Computed values

| compound | space group | case | measured | functional | remark | highest Γ-point phonon frequency [1/cm] |
|---|---|---|---|---|---|---|
| lead tin oxide (PbSnO₂) | P4mm, #99 | +2% strain along [001], no Poisson relaxation | - | PBE+D3 | without LO-TO splitting | 428 |
| ZnGeN2 | P3m1 | - | ZnGeN2 (Pna21): highest zone-centre phonon = 785.9 cm⁻¹ (single crystal, polarized micro-Raman) | revPBE | without LO-TO splitting | 726 |
| cubic aluminium arsenide | - | uniaxial strain ε = -1% along [111] | unstrained AlAs (zinc blende, F-43m): highest zone-centre phonon = 363 cm⁻¹ (Raman) | DFT-PBE | without LO-TO splitting | 350 |
| tin germanide (SnGe) | Pmma, #51 | sheared by +0.75% between the [100] and [010] axes | - | DFT-PBE | without LO-TO splitting | 219 |
| K2TaNbO6 | P4/mmm | +4.5% uniaxial strain along [100] | - | r2SCAN+SOC | without LO-TO splitting | 844 |
| PdAu intermetallic | R3̄m, #166 | - | - | DFT-PBEsol | without LO-TO splitting | 200 |
| ZrWN2 | P-3m1 | - | - | DFT-PBE | without LO-TO splitting | 522 |
| rocksalt vanadium monocarbide | Fm3̄m, #225 | - | - | GFN1-xTB (tight binding) | without LO-TO splitting | 429 |
| Ga5AlN5Sb | P3m1 | - | - | PET-OMat-S (machine-learned potential) | without LO-TO splitting | 736 |
| tin zinc sulfide (SnZnS₂) | R3m, #160 | - | - | rev-vdW-DF2 | without LO-TO splitting | 339 |
| zinc-blende InAs | F-43m | - | highest zone-centre phonon = 218.7 cm⁻¹ (zinc blende, 300 K, micro-Raman backscattering) | PET-OMAD-S+D3(BJ) (machine-learned potential) | without LO-TO splitting | 218 |
| rhombohedral aluminium carbide | R3̄m, #166 | under biaxial strain of +4.5% in the (112̄0) plane | unstrained Al4C3 (R-3m): highest zone-centre phonon = 864.4 cm⁻¹ (powder, Raman) | DFT-PBEsol | without LO-TO splitting | 748 |
| In₂GaAsSb₂ | Pmn2₁, #31 | - | - | PET-OMat-S (machine-learned potential) | without LO-TO splitting | 226 |
| PbCdSSe | R3m, #160 | - | - | MACE-MPA-0 (machine-learned potential) | without LO-TO splitting | 193 |
| CaAuAs | P63/mmc | - | - | PET-OMat-S (machine-learned potential) | without LO-TO splitting | 205 |
| B31 nickel monosilicide | - | under biaxial strain of +3% in the (001) plane | NiSi (Pnma): highest zone-centre phonon = 398 cm⁻¹ (film, Raman scattering at room temperature) | GFN1-xTB (tight binding) | doubtful: it relaxed to a cell whose proportions differ from the given one's by over 8%; without LO-TO splitting | 274 |